Q: What does DFT (PBEsol) give for Sr2CaF6 (Immm, no. 71) ((001) in-plane biaxial strain of +1.2%)?
A: The static εr is 8.3.

In the lab, Ce (γ, cubic) shows a band gap of 0 eV (metallic, no gap).
Q: What does SCAN give for Ce (Im-3m)?
A: The computed band gap is 0.00 eV.

Q: What does rev-vdW-DF2 give for Sc2Ge2Te5 (P-3m1)?
A: The average volume per atom is 28.5 Å^3/atom.

Task: estimate the DFT (PBE) result for Mg8Ni4C (Fd-3m, no. 227).
Answer: formation energy from the elements -0.14 eV atom⁻¹

Task: estimate the rigid-ion Morse (force field) result for Zr3GeO8 (I-42m, no. 121) (biaxially strained by +2.4% in the (001) plane, cell otherwise fixed).
Answer: E_strain 24.72 meV per atom and mean in-plane stress σ∥ (positive = tensile) 14.05 GPa

Task: estimate the HSE06@PBE result for Mg2ZnO3 (P-3m1, no. 164) ((0001) in-plane biaxial strain of -0.75%).
Answer: computed lowest direct bandgap 5.149 eV

Task: estimate the DFT (PBE) result for HgZnTe2 (P-4m2).
Answer: lowest optical phonon frequency at Γ (imaginary shown as negative) 29.72 1/cm

Q: What does DFT (PBE) give for InGa2Al3N6 (P3m1, no. 156) ((10-10) in-plane biaxial strain of -1.6%)?
A: The average volume per atom is 11.6 Å^3/atom.

Task: estimate the DFT (PBEsol) result for Pb2InNbO6 (lead indium niobate) (Amm2, no. 38).
Answer: unit cell dimension a 8.085 Å, unit-cell parameter b 5.905 Å, c-axis length 6.010 Å, density 8.312 g cm⁻³ and mean nearest-neighbour distance 2.032 Å

Task: estimate the DFT (PBEsol) result for ZrWN2 (R-3m, no. 166).
Answer: D(E) averaged from about 0.2 eV below to about 0.2 eV above EF 0.454 states/eV per atom and average electron speed at the Fermi level 6.336 10⁵ m/s

In the lab, TbNiSb (F-43m) shows a volume of 21.11 Å³/atom (diffraction).
Task: estimate the PET-OMat-S (machine-learned potential) result for TbNiSb (F-43m, no. 216).
Answer: average volume per atom 21.5 Å^3/atom

Q: What does SCAN give for Ba2TiSnO6 (P4/mmm) (+1.6% biaxial strain in the (001) plane)?
A: The computed band gap is 2.68 eV.

Task: estimate the DFT (PBE) result for Al4P2AsSb (P-42m, no. 111) (uniaxial [110] strain of -1.2%).
Answer: lowest optical phonon frequency at Γ (imaginary shown as negative) 86.26 1/cm

Q: What does PBE+D3(BJ) give for W2V2S5Te3 (Cm, no. 8) ((100) in-plane biaxial strain of -2.4%)?
A: The E_strain is 10.22 meV per atom and the mean in-plane stress σ∥ (positive = tensile) is -3.193 GPa.

Task: estimate the HSEsol result for NaYbTe2 (R-3m, no. 166) (remark: 4f levels left out).
Answer: computed band gap 1.76 eV

Q: What does SevenNet-l3i5+D3(BJ) (machine-learned potential) give for HfZrGe2O8 (I-4, no. 82) (remark: without LO-TO splitting)?
A: The highest Γ-point phonon frequency is 762 1/cm.